DFT results

Within PET-OMat-S (machine-learned potential), tetragonal YInSc2Te2 (space group P4mm, #99) is found to have a min. optical phonon freq. at Γ (imag. as negative) of 25.35 1/cm.

Y2Ga3Al3 (space group Pmmm) was studied in LDA, where its mean density of states in a window of roughly ±0.2 eV centred on EF equals 0.367 states/eV per atom.

Within HSE06, CuZr2 (space group C2/m) (at 7.5 GPa) is found to have an atomic volume of 18 A^3/atom. In experiments on CuZr2 (I4/mmm) at ambient pressure, the volume is 19.33 Å³/atom (diffraction).

Within PBEsol, Sc3Ru2Ni (space group P4/mmm) is found to have an atomic volume of 16 A^3/atom.

IrPdCuGa (space group F-43m) was studied in PET-OMAD-S (machine-learned potential), where its E_f equals -0.3 eV atom⁻¹.

Within HSEsol, tetragonal AgCuBi (space group I4mm, #107) is found to have a calculated electronic band gap of 0.0 eV.

trigonal GeInSbSe (space group P3m1, #156) was studied in HSE06+D3(BJ), where its E_f equals -0.2 eV atom⁻¹.

Within PBEsol, monoclinic Cd2Mg4S5O (space group Cm, #8) (remark: doubtful) is found to have a static dielectric constant κ of 10.

Within MS0, cubic CaTiF6 (space group Fm-3m, #225) is found to have an E_f of -3.7 eV atom⁻¹.

trigonal Ca2Au2PSb (space group P3m1, #156) (1 GPa) was studied in r²SCAN, where its atomic volume equals 23 A^3/atom.

tetragonal PbZnSn2Sb4 (space group I-4, #82) (4.5 GPa) was studied in r²SCAN, where its min. optical phonon freq. at Γ (imag. as negative) equals -25.96 1/cm.

monoclinic ordered Sn0.5Si0.5O2 (space group P2/c, #13) was studied in PET-OMat-S (machine-learned potential), where its modulus of rigidity (Hill average) equals 112.7 GPa, its VRH Young's modulus equals 288.2 GPa, its Poisson's ratio from the Hill-averaged bulk and shear moduli equals 0.278, its isotropic aggregate VP equals 7.922 km s⁻¹, its vt (polycrystal) equals 4.392 km s⁻¹ and its ΘD (elastic) equals 676.5 K.

Within r²SCAN, monoclinic CsGaSe2 (space group C2/c, #15) (1.5 GPa) is found to have a unit-cell parameter a of 7.429 Å, a unit cell dimension b of 12.31 Å, a unit cell dimension c of 6.135 Å, a D_calc of 4.689 g/cc, a mean nearest-neighbor separation of 2.723 Å and a shortest center-to-vertex distance in the Ga coordination polyhedron of 2.408 Å. In experiments on CsGaSe2 (C2/c), a = 7.651, b = 12.552, c = 6.17 Å (295 K, powder X-ray diffraction, on the paper's own axes).

L12 ZrPt3 (space group Pm-3m, #221) was studied in PBEsol, where its atomic volume equals 16 A^3/atom. When it is measured, the volume is 15.88 Å³/atom (diffraction).

Within SevenNet-l3i5 (machine-learned potential), Lu2S (space group P63mc) is found to have a min. optical phonon freq. at Γ (imag. as negative) of 46.64 1/cm.

rhombohedral ordered Ga0.5Al0.5N (space group R3m, #160) (6 GPa) was studied in r²SCAN, where its relative volume variation equals -2.759 %.